Calculated properties

In the lab, LiMnPO4 (Pnma) shows an ordered moment of 4.29 μB (for Mn).
Q: What does revPBE give for LiMnPO4 (space group P-42c)?
A: The maximum atom-resolved spin moment is 4.616 Bohr magnetons and the relative energy E_rel (reference: I-4 ordering) is 2.334 meV per atom.

Task: estimate the r²SCAN result for Rb2Ni3PbF12 (space group R-3m).
Answer: maximum atom-resolved spin moment 1.750 Bohr magnetons

Measurements on Ba2LaRuO6 (P-1) find an ordered moment of 1.96 μB (powder, for Ru, neutron diffraction).
Q: What does AM05 give for Ba2LaRuO6 (space group R-3)?
A: The maximum atom-resolved spin moment is 1.857 Bohr magnetons.

Task: estimate the GGA-PBEsol result for a 2D slab of CrPSe4.
Answer: maximum atom-resolved spin moment 2.664 Bohr magnetons

Task: estimate the GGA-PBEsol result for Ni2Cu2N (space group P4/mmm).
Answer: maximum atom-resolved spin moment 0.226 Bohr magnetons

Q: What does PBE+U give for Lu2Mn2O5 (space group Pbam)?
A: The maximum atom-resolved spin moment is 4.540 Bohr magnetons.

Q: What does PBE+U give for La2YCr3O9 (space group P6_3cm)?
A: The maximum atom-resolved spin moment is 2.940 Bohr magnetons.

Task: estimate the DFT-LDA result for AlVO2Se2 (space group P-6m2).
Answer: maximum atom-resolved spin moment 0.388 Bohr magnetons

Task: estimate the PBE+U result for KAgMnO2 (space group Ama2).
Answer: maximum atom-resolved spin moment 4.460 Bohr magnetons

Q: What does GGA-PBEsol give for Mn2ZrTiO6 (space group R3)?
A: The maximum atom-resolved spin moment is 4.913 Bohr magnetons.

Q: What does GGA-PBE give for CoNiO2 (space group P2/m) (+2.4% biaxial strain in the (100) plane, other dimensions held)?
A: The maximum atom-resolved spin moment is 2.434 Bohr magnetons, the E(ε) − E(0) is 12.06 meV per atom and the average in-plane stress (σxx + σyy)/2 (tensile > 0) is 8.498 GPa.

Q: What does PBE0 give for CdMnSe2 (space group R3m) (remark: not the ground state)?
A: The maximum atom-resolved spin moment is 4.529 Bohr magnetons.

Q: What does HSE give for H12CuSnN2O6 (space group P-1) (+3% biaxial strain in the (100) plane, other dimensions held)?
A: The maximum atom-resolved spin moment is 0.705 Bohr magnetons.

Q: What does GGA-PBE give for Hf2Zr7Co2As4 (space group P4/mbm)?
A: The maximum atom-resolved spin moment is 0.000 Bohr magnetons.

Experimentally, unstrained Sr3Fe2O5 (Immm) has an ordered moment of 2.76 μB (for Fe, 1.4 K, neutron powder diffraction).
Task: estimate the HSEsol result for Sr3Fe2O5 (space group Immm) (+1% biaxial strain in the (001) plane).
Answer: maximum atom-resolved spin moment 3.348 Bohr magnetons

Task: estimate the HSE result for Mo4GaSe8 (space group F-43m).
Answer: maximum atom-resolved spin moment 0.195 Bohr magnetons